First-principles data

formula; space group; case; method; remark; result; experiment
corundum-type In2O3; R-3c; -; HSE06; -; "lattice constant a 5.492 Å; lattice constant c 14.56 Å"; a = 5.487, c = 14.51 Å (diffraction)
ordered Ge0.5625Si0.4375; Cm; -; r2SCAN; -; "lattice constant a 13.04 Å; lattice constant b 3.938 Å; lattice constant c 13.62 Å"; -
AgCu4Bi; F-43m; -; r2SCAN; -; lattice constant a 7.119 Å; -
monoclinic Rb2MoO4; -; Cl incorporated on the O sublattice (site 1 of 3), on 1 of 16 sublattice sites; r2SCAN; -; "lattice constant a 12.90 Å; lattice constant b 6.412 Å; lattice constant c 7.976 Å; mean distance from the doped site to its nearest neighbour 2.375 Å; change in volume per atom 4.403 %"; -
HfTiMoCo; F-43m; -; r2SCAN; -; "lattice constant a 6.270 Å; density 10.27 g/cm³; mean distance to the nearest neighbour 2.715 Å; shortest distance between two atoms 2.715 Å"; -
ordered Ge1.5Si1.5C; Pmm2; -; r2SCAN; -; "lattice constant a 3.522 Å; lattice constant b 3.562 Å; lattice constant c 10.10 Å"; -
Zr2RuPt3Si4; P-4m2; Sc incorporated on the Zr sublattice, on 1 of 8 sublattice sites; r2SCAN; -; "lattice constant a 3.928 Å; lattice constant c 10.37 Å; mean distance from the doped site to its 12 nearest neighbours 3.042 Å; change in volume per atom 0.071 %"; -
Mn2FeGeN; I4/mcm; -; r2SCAN; doubtful: a missing or small moment may come from starting with too little spin, or none; "lattice constant a 5.219 Å; lattice constant c 7.517 Å; density 8.187 g/cm³; mean distance to the nearest neighbour 1.982 Å; mean distance from Fe to its 2 nearest neighbours 1.879 Å"; -